Calculated properties

## ZrTaHf2 (Fm-3m)
PBEsol results
bulk modulus: 123 GPa

## orthorhombic LaLuO3
HSEsol results
computed minimum direct band gap: 6.246 eV
experiment: optical gap = 5.6 eV (at an unstated temperature, on a single crystal)

## La2GaSn (Amm2)
r2SCAN results
electronic DOS in a window of about ±0.2 eV centered on the Fermi energy: 0.940 states/eV per atom
mean carrier speed at the Fermi energy: 2.480 10⁵ m/s
direction-averaged Drude plasma frequency: 2.708 eV
mean ρ_0 × λ over crystal directions: 20.74 10⁻¹⁶ Ω m²

## Ba2Fe2Rh2BiAs3 (C2)
r2SCAN results
computed energy gap: 0.00 eV

## Zn2Pb2SeS3 (Pm)
OFR2 results
m_e*: 0.46 m₀

## Rb2CuAuC4 (Pmmm), under 1 GPa
MACE-MPA-0 (machine-learned potential) results
remark: without LO-TO splitting
ω_max(Γ): 2011 cm-1

## ScTiMn4 (F-43m)
mBEEF results
remark: doubtful
electronic DOS in a window of about ±0.2 eV centered on the Fermi energy: 0.402 states/eV per atom
near-E_F spin polarization: 29.51 %
highest spin moment of any atom: 1.397 Bohr magnetons

## LiNCO (Cmcm)
GW (G0W0 from HSE06) results
computed energy gap: 8.07 eV

## Zr3Ir2In3 (P-62m)
r2SCAN results
electronic DOS in a window of about ±0.2 eV centered on the Fermi energy: 0.321 states/eV per atom

## FeB (Cmcm)
r2SCAN+rVV10 results
atomic volume: 8.0 Å³/atom
experiment: FeB (Pnma): volume = 8.23 Å³/atom (300 K, diffraction)

## Sn2Ge3C (P3m1), +1.2% equibiaxial strain in (10-10)
LAK results
electronic DOS in a window of about ±0.2 eV centered on the Fermi energy: 0.090 states/eV per atom

## Hg5SSe3Te (R3m)
HSE06 results
computed energy gap: 0.00 eV

## LiRhNiIn (F-43m)
MACE-MPA-0 (machine-learned potential) results
heat of formation: -0.25 eV per atom

## AuAsS2 (Cm)
rev-vdW-DF2 results
computed energy gap: 0.00 eV

## rutile GeO2 (P42/mnm), under uniaxial strain of +1.6% in the [001] direction
PBEsol on HSE06 bands + SOC results
isotropically averaged electron mobility μ_e at 300 K: 476.0 cm² V⁻¹ s⁻¹
μ_e along the stress axis at 300 K: 588.2 cm² V⁻¹ s⁻¹
mean electron mobility transverse to the applied stress at 300 K: 420.0 cm² V⁻¹ s⁻¹

## HfTiSe6 (Pm), lattice fixed to that of HfTiS6
r2SCAN+D3(BJ) results
remark: without LO-TO splitting
ω_max(Γ): 336 cm-1